Formula	Space group	System	Theory	Remark	Result	lab value
Cu7Si	Fm-3m	-1% uniaxial deformation along [110]	GFN1-xTB (tight binding)	without LO-TO splitting	maximum zone-center phonon frequency (no LO-TO splitting) 172 1/cm	-
TaNb2Cr2Mo	Cmmm	-	MACE-MPA-0 (machine-learned potential)	-	lowest optical phonon frequency at Γ (imaginary shown as negative) 61.54 1/cm	-
CaCd2La	Fm-3m	-	vdW-DF-cx	-	DOS within ~0.2 eV of E_F 0.704 states/eV per atom; avg. Fermi velocity v_F 4.737 10⁵ m/s	-
orthorhombic perovskite yttrium indium oxide	-	-	DFT (r2SCAN)	-	E_f -2.82 eV atom⁻¹	-
In2Al5P3As4	R3m	-	DFT (r2SCAN)	-	atomic volume 23.3 Å^3/atom	-
KLi2SbSe2S2	Fmm2	-	hybrid DFT (HSE06)	-	theoretical bandgap energy 2.75 eV	-
SiO2	I-4	-	DFT (r2SCAN)	-	theoretical smallest direct gap 6.459 eV	SiO2 (P42/mnm): optical gap = 8.75 eV (single crystal, 290 K, optical absorption threshold)
aluminum nitride	P4_2/mnm	+3% uniaxial deformation along [110]	PBEsol+D3(BJ)	-	theoretical smallest direct gap 3.850 eV	AlN (F-43m): smallest direct gap = 5.93 eV (film, spectroscopic ellipsometry)
SrGa4O7	C2/c	-	HSE06+BSE	-	n(589 nm) with excitonic effects 1.875	-
CaCo2Si2	I4/mmm	-	DFT (LDA)	-	atomic volume 14.2 Å^3/atom	-
SbSeS	Cm	-	r2SCAN+D3(BJ)	doubtful: the cell and its end members may not have kept one structure	excess enthalpy over a mechanical mixture of C2/m SbSe2 and C2/m SbS2 8.822 meV atom⁻¹	-
MgZnHgO3	P2/m	+1% uniaxial strain along [001]	DFT (r2SCAN)	-	cell parameter a 5.399 Å; lattice parameter b 3.118 Å; unit-cell edge length c 8.757 Å; calculated density 7.877 g/cc; mean nearest-neighbour (NN) spacing 2.047 Å; mean lateral strain ε_lat -0.549 %	-